Calculated properties

rhombohedral PbSnSeTe (R3m) by PBEsol → Hill shear modulus 29.58 GPa, polycrystalline Young's modulus (Hill) 74.12 GPa, c$_{11}$ 87.82 GPa, c$_{12}$ 23.76 GPa, c$_{13}$ 38.69 GPa, c$_{33}$ 71.60 GPa
B3N2As (I-4m2), -0.8% biaxial strain in the (001) plane by PBEsol → Hill shear modulus 228.1 GPa, polycrystalline Young's modulus (Hill) 532.8 GPa, c$_{11}$ 595.2 GPa, c$_{12}$ 60.81 GPa, c$_{13}$ 138.2 GPa
NaYS2 (R-3m), at 0.5 GPa by PBEsol → Hill shear modulus 32.92 GPa, polycrystalline Young's modulus (Hill) 81.31 GPa, c$_{11}$ 114.6 GPa, c$_{12}$ 30.72 GPa, c$_{13}$ 27.56 GPa
cubic NbFeSb (F$\bar{4}$3m), at 6 GPa by PBEsol → Hill shear modulus 95.02 GPa, polycrystalline Young's modulus (Hill) 247.8 GPa, c$_{11}$ 382.2 GPa, c$_{12}$ 125.0 GPa, c$_{44}$ 77.46 GPa
tetragonal TaNbC$_2$ (P4/mmm), 1 + 1 superlattice by MACE-MPA-0 (machine-learned potential) → Hill shear modulus 199.2 GPa, polycrystalline Young's modulus (Hill) 504.9 GPa, Poisson's ratio (Hill) 0.268, isotropic aggregate V$_P$ 7.577 km s⁻¹, speed of sound (shear waves, polycrystal) 4.268 km s⁻¹, θ$_D$^el 629.8 K
B2 CsCl, at 3 GPa by PBEsol → Hill shear modulus 17.81 GPa, polycrystalline Young's modulus (Hill) 45.39 GPa, c$_{11}$ 54.55 GPa, c$_{12}$ 23.07 GPa, c$_{44}$ 19.33 GPa; vs measured: CsCl (Pm-3m) at ambient pressure: shear modulus = 10.1 GPa (298 K, Hill average of single-crystal elastic constants, ultrasonic), C12 = 9.2 GPa (single crystal, 293 K, ultrasonic), C44 = 8 GPa (single crystal, 293 K, ultrasonic); CsCl (cubic, Pm-3m) at ambient pressure: Young's modulus = 25 GPa (polycrystal, 293 K), C11 = 36.4 GPa (298 K)
rutile SnO$_2$ (P4$_2$/mnm), -3% biaxial strain in the (001) plane by PBEsol → Hill shear modulus 88.04 GPa, polycrystalline Young's modulus (Hill) 234.3 GPa, c$_{11}$ 268.3 GPa, c$_{12}$ 217.7 GPa, c$_{13}$ 178.3 GPa; vs measured: unstrained SnO2 (P42/mnm): shear modulus = 101.7 GPa, Young's modulus = 236 GPa (298 K), C13 = 155.5 GPa (single crystal); unstrained SnO2 (cassiterite (rutile structure), P42/mnm): C11 = 261.7 GPa (298 K), C12 = 177.2 GPa (298 K)
TiNiSi (F-43m) by PET-OMat-S (machine-learned potential) → Hill shear modulus 90.33 GPa, polycrystalline Young's modulus (Hill) 222.8 GPa, c$_{11}$ 256.9 GPa, c$_{12}$ 80.47 GPa, c$_{44}$ 91.76 GPa, Poisson's ratio (Hill) 0.233
cubic La$_3$ScN (Pm$\bar{3}$m) by MACE-MPA-0 (machine-learned potential) → Hill shear modulus 29.99 GPa, polycrystalline Young's modulus (Hill) 74.79 GPa, c$_{11}$ 79.05 GPa, c$_{12}$ 34.39 GPa, c$_{44}$ 36.53 GPa, Poisson's ratio (Hill) 0.247
tetragonal CaPbSe$_2$ (P4/mmm) by PET-OMAD-S (machine-learned potential) → Hill shear modulus 26.07 GPa, polycrystalline Young's modulus (Hill) 66.17 GPa, ω$_{max}$(Γ) of the simulation cell 155.7 cm^-1, formation energy referenced to the Fm$\bar{3}$m phases of CaSe and PbSe 11.81 meV per atom, Poisson's ratio (Hill) 0.269, isotropic aggregate V$_P$ 3.644 km s⁻¹
ilmenite-type CdSnO$_3$ by PBEsol → Hill shear modulus 45.38 GPa, polycrystalline Young's modulus (Hill) 123.2 GPa, c$_{11}$ 259.6 GPa, c$_{12}$ 138.1 GPa, c$_{13}$ 95.18 GPa
argutite (GeO$_2$), started as Pnnm by PBEsol → Hill shear modulus 131.1 GPa, polycrystalline Young's modulus (Hill) 330.3 GPa, c$_{11}$ 289.4 GPa, c$_{12}$ 172.0 GPa, c$_{13}$ 167.5 GPa; vs measured: shear modulus = 150.8 GPa (rutile structure, 298 K, isotropic average), Young's modulus = 378 GPa (tetragonal), C11 = 337.2 GPa (single crystal, ultrasonics), C12 = 188.2 GPa (rutile structure, 298 K), C13 = 187.4 GPa (single crystal, ultrasonics)
cubic AlPb$_3$ (Pm$\bar{3}$m) by PET-OMAD-S (machine-learned potential) → Hill shear modulus 8.30 GPa, polycrystalline Young's modulus (Hill) 23.41 GPa, ω$_{max}$(Γ) of the simulation cell 93.68 cm^-1, Poisson's ratio (Hill) 0.410, isotropic aggregate V$_P$ 2.360 km s⁻¹, speed of sound (shear waves, polycrystal) 0.923 km s⁻¹
hexagonal ZnSe (P6$_3$/mmc) by PBEsol → Hill shear modulus 11.71 GPa, polycrystalline Young's modulus (Hill) 33.54 GPa, E − E$_{ZB}$ 272.1 meV per atom, Poisson's ratio (Hill) 0.432; vs measured: ZnSe (F-43m): shear modulus = 29.1 GPa, Young's modulus = 70 GPa (CVD material); ZnSe (sphalerite, F-43m): Poisson's ratio = 0.28 (CVD material)
KCl by PBEsol → Hill shear modulus 10.03 GPa, polycrystalline Young's modulus (Hill) 25.53 GPa, c$_{11}$ 43.57 GPa, c$_{12}$ 6.19 GPa, c$_{44}$ 6.44 GPa; vs measured: shear modulus = 9.59 GPa (rock salt, single crystal, 298 K, Hill average of single-crystal elastic constants, ultrasonic pulse), Young's modulus = 25 GPa (cubic, 293 K, polycrystal average from single-crystal data), C11 = 40 GPa (NaCl type, single crystal), C12 = 7.11 GPa (cubic, single crystal, 298 K), C44 = 6.42 GPa (sylvite, single crystal, bending and torsion)
tetragonal HfZrTiN$_3$ (I4mm) by PET-OMat-S (machine-learned potential) → Hill shear modulus 137.9 GPa, polycrystalline Young's modulus (Hill) 349.1 GPa, c$_{11}$ 449.2 GPa, c$_{12}$ 199.3 GPa, c$_{13}$ 127.7 GPa, c$_{33}$ 436.2 GPa
trigonal AlWCAs (P3m1) by PET-OMAD-S (machine-learned potential) → Hill shear modulus 24.28 GPa, polycrystalline Young's modulus (Hill) 69.02 GPa, c$_{11}$ 200.0 GPa, c$_{12}$ 175.5 GPa, c$_{13}$ 99.05 GPa, c$_{33}$ 189.8 GPa
rhombohedral ScAlN$_2$ (R3m) by PBEsol → Hill shear modulus 56.47 GPa, polycrystalline Young's modulus (Hill) 152.2 GPa, c$_{11}$ 277.0 GPa, c$_{12}$ 110.4 GPa, c$_{13}$ 98.36 GPa
A-type La$_2$O$_3$ by PET-OMAD-S (machine-learned potential) (remark: doubtful: it relaxed to a cell whose proportions differ from the given one's by over 8%) → Hill shear modulus 94.07 GPa, polycrystalline Young's modulus (Hill) 233.0 GPa, c$_{11}$ 346.2 GPa, c$_{12}$ 68.61 GPa, c$_{13}$ 92.08 GPa, c$_{33}$ 184.7 GPa
Y3ZrB8 (P6/mmm) by PET-OMAD-S (machine-learned potential) → Hill shear modulus 159.5 GPa, polycrystalline Young's modulus (Hill) 363.2 GPa, c$_{11}$ 381.3 GPa, c$_{12}$ 58.04 GPa, c$_{13}$ 73.34 GPa, c$_{33}$ 336.1 GPa
Co2ZrSi2 (I4/mmm) by PET-OMAD-S (machine-learned potential) → Hill shear modulus 106.7 GPa, polycrystalline Young's modulus (Hill) 267.8 GPa, c$_{11}$ 292.4 GPa, c$_{12}$ 127.1 GPa, c$_{13}$ 119.3 GPa, c$_{33}$ 322.5 GPa
hexagonal Mo$_2$SiP (P$\bar{6}$m2) by PET-MAD-S 1.6 (machine-learned potential) → Hill shear modulus 161.1 GPa, polycrystalline Young's modulus (Hill) 379.9 GPa, c$_{11}$ 364.1 GPa, c$_{12}$ 96.94 GPa, c$_{13}$ 96.24 GPa, c$_{33}$ 480.4 GPa
rock-salt RbBr (Fm-3m), at 1.5 GPa by PET-OMAD-S (machine-learned potential) → Hill shear modulus 7.71 GPa, polycrystalline Young's modulus (Hill) 20.59 GPa, c$_{11}$ 51.31 GPa, c$_{12}$ 5.56 GPa, c$_{44}$ 2.94 GPa, Poisson's ratio (Hill) 0.335; vs measured: RbBr (Fm-3m) at ambient pressure: C12 = 5 GPa (295 K); RbBr (NaCl structure, Fm-3m) at ambient pressure: shear modulus = 6.46 GPa (polycrystal, 298 K, Voigt-Reuss-Hill average of single-crystal constants, from single-crystal elastic constants), Young's modulus = 16.71 GPa (polycrystal, 298 K, Voigt-Reuss-Hill average of single-crystal constants, from single-crystal elastic constants); RbBr (cubic, Fm-3m) at ambient pressure: C44 = 3.8 GPa (single crystal, 300 K); RbBr (rock salt, Fm-3m) at ambient pressure: C11 = 31.85 GPa (single crystal), Poisson's ratio = 0.297 (single crystal, 300 K, Hill average of measured single-crystal constants, ultrasonic pulse)
NaCl-type BaS by PBEsol → Hill shear modulus 25.96 GPa, polycrystalline Young's modulus (Hill) 65.66 GPa, c$_{11}$ 104.4 GPa, c$_{12}$ 17.56 GPa, c$_{44}$ 18.15 GPa, ω$_{max}$(Γ) of the simulation cell 173.2 cm^-1